DFT results

rock-salt lithium fluoride, 10 GPa by DFT (LDA) → calculated minimum direct band gap 10.16 eV; vs observed: LiF (Fm-3m) at ambient pressure: band gap = 13.7 eV (single crystal, optical absorption)
tetragonal BaSrZr$_2$O$_6$ [P4/mmm], under +4.5% shear between [100] and [001] by PBE0@PBE → calculated minimum direct band gap 5.895 eV
orthorhombic tridymite (silica) [C222$_1$], under biaxial strain of +1.5% in the (001) plane by HSE06@PBE → calculated minimum direct band gap 7.356 eV; vs observed: unstrained SiO2 (P42/mnm): optical gap = 8.75 eV (single crystal, 290 K, optical absorption threshold)
B4 magnesium oxide by GW (G₀W₀@PBE) → calculated minimum direct band gap 5.550 eV; vs observed: MgO (magnesia, Fm-3m): band gap = 7.8 eV
orthorhombic NaLaZr$_2$O$_6$ [Amm2] by PBE0@PBE → calculated minimum direct band gap 6.410 eV
vacancy-ordered double perovskite rubidium hafnium chloride by DFT-r2SCAN → calculated minimum direct band gap 4.270 eV
tetragonal SrPbTi$_2$O$_6$ [P4/mmm] by RPBE → calculated minimum direct band gap 2.001 eV
HAlO$_2$, freestanding sheet, uniaxial strain of -1.2% in the sheet plane, transverse to the shortest primitive vector by HSEsol (remark: doubtful: the run may have ended in a false, metastable or unconverged electronic or spin state) → calculated minimum direct band gap 5.784 eV
orthorhombic AgAuO [Cmme], +2.4% strain along [100], no Poisson relaxation by PBE0@PBE → calculated minimum direct band gap 2.440 eV
α-cesium lead iodide, 1 GPa by DFT-PBE → calculated minimum direct band gap 1.305 eV
orthorhombic B$_3$PAs$_2$ [Imm2] by mBJ → calculated minimum direct band gap 2.431 eV
monoclinic AlGa$_3$O$_6$ [Cm], under biaxial strain of -0.75% in the (001) plane by HSE06@PBE → calculated minimum direct band gap 4.618 eV; vs observed: Al0.5Ga1.5O3 (alloy, monoclinic beta, C2/m): band gap = 5.15 eV (film, XPS energy loss onset)
NaY2CuS4 [Cmcm], +0.75% uniaxial strain along [001] by DFT-PBEsol → calculated minimum direct band gap 0.944 eV
orthorhombic Sr$_2$SnZrO$_6$ [Pmm2], 4 GPa by DFT-PBEsol → calculated minimum direct band gap 3.198 eV
rock-salt cesium hydride [Fm$\bar{3}$m] by DFT-PBE → calculated minimum direct band gap 2.352 eV; vs observed: band gap = 4.4 eV (at zero pressure)
monoclinic SnSi$_2$O$_6$ [C2] by PW91 → calculated minimum direct band gap 3.434 eV